Simulation summary

Within HSE06@PBE, WMoS2Se2 (P3m1) is found to have a theoretical maximum gap around the Fermi energy of 1.156 eV and a theoretical HOMO-LUMO gap of 1.156 eV. Experimentally, WMoS2Se2 (alloy, P63/mmc) has an optical gap of 1.74 eV (nanostructure, UV-Vis absorbance).

In3Al3AsP5 (Cm) was studied in PET-OMAD-S (machine-learned potential), where its K0 equals 71 GPa.

Within SCAN, a Si-on-P substitution (next to 4 Nb and 2 Ta) in Ta2Nb2AsP3 (C2) (16.7% Si-doped) (remark: doubtful) is found to have a DOS near EF (about ±0.4 eV) of 0.291 states/eV per atom.

Within MACE-MPA-0 (machine-learned potential), the (11-20) surface of SnSi2 (P3m1) (6.2 Å film, hydrogen-capped) is found to have a surface formation energy with respect to the bulk and H2 molecules of 0.115 J/m^2.